Computed values

CaNi3Rh2 (P6/mmm) | r²SCAN | V/N 15 Å³/atom
trigonal CuPd2 (P-3m1), NM calculation | r²SCAN | V/N 14 Å³/atom
Ag4SnGe3P4H12I8Br4 (P1) | HSEsol | V/N 25 Å³/atom
tetragonal Pd2Ti (I4/mmm) | r²SCAN | V/N 15 Å³/atom
monoclinic Ag24Pd11Sc (Cm), NM calculation | r²SCAN | V/N 17 Å³/atom
Ba2UO5 (Pnma) | r²SCAN | V/N 18 Å³/atom
monoclinic Ti4Ge7TcF32 (Pm) | r2SCAN+rVV10 | V/N 14 Å³/atom
monoclinic Sn3ZnO7 (Cc) | r²SCAN | V/N 12 Å³/atom
orthorhombic InCuSe2 (Pna2_1) | r2SCAN+rVV10 | V/N 24 Å³/atom; vs measured: InCuSe2 (I-42d): volume = 24.24 Å³/atom (diffraction)
hexagonal LaSiC6 (P6/mmm) | r2SCAN+D4 | V/N 12 Å³/atom
trigonal SnLi2F6 (P-31m) | r2SCAN+rVV10 | V/N 10 Å³/atom
rhombohedral W2Se3S (R3m) | r²SCAN | V/N 21 Å³/atom
NASICON-type NaTi2As3O12 | r²SCAN | V/N 14 Å³/atom
cubic AlTi3H (Pm-3m) | r²SCAN | V/N 13 Å³/atom
monoclinic Nb3Ta2Te4 (C2/m) | r²SCAN | V/N 24 Å³/atom
TlCu2Te2 (P-3m1) | r²SCAN | V/N 26 Å³/atom
Sc2Ti4GeO13 (Cm) | r²SCAN | V/N 12 Å³/atom
orthorhombic LuLaTeO6 (P2_12_12_1) | r²SCAN | V/N 14 Å³/atom
tetragonal GaAgCa2Te4 (I-42m) | r2SCAN+rVV10 | V/N 37 Å³/atom
rhombohedral GeSi4As (R-3m) | r2SCAN+D4 | V/N 21 Å³/atom
orthorhombic As2TeSe2 (Pnma) | r2SCAN+rVV10 | V/N 26 Å³/atom
monoclinic V2Pb2O7 (C2/m) | r²SCAN | V/N 16 Å³/atom; vs measured: V2Pb2O7 (P21/c): volume = 14.86 Å³/atom (diffraction)
orthorhombic Cd2BaTl3Cl3F6 (Cmcm) | r2SCAN+rVV10 | V/N 20 Å³/atom
Ba2Ni9B6 (R-3c) | r²SCAN | V/N 12 Å³/atom; vs measured: volume = 12.41 Å³/atom (diffraction)
manganochromite (Cr2MnO4) | r²SCAN | V/N 11 Å³/atom; vs measured: volume = 10.72 Å³/atom (diffraction)
Ag4Cd2Al3 (P63/mmc) | r²SCAN | V/N 17 Å³/atom
hexagonal Bi3Nb2Sc3 (P6_3/mcm) | r2SCAN+rVV10 | V/N 23 Å³/atom
tetragonal CrBa3O5 (P4/mmm) | r²SCAN | V/N 16 Å³/atom
tetragonal Sn2HgMgAs4 (I-4) | r2SCAN+rVV10 | V/N 28 Å³/atom
rhombohedral Ir2OsTi2Ge2 (R3m) | r²SCAN | V/N 15 Å³/atom
tetragonal Bi2OS2 (P4/nmm) | rev-vdW-DF2 | V/N 22 Å³/atom
orthorhombic PbPt2Y2Sm3 (Cmcm) | r²SCAN | V/N 27 Å³/atom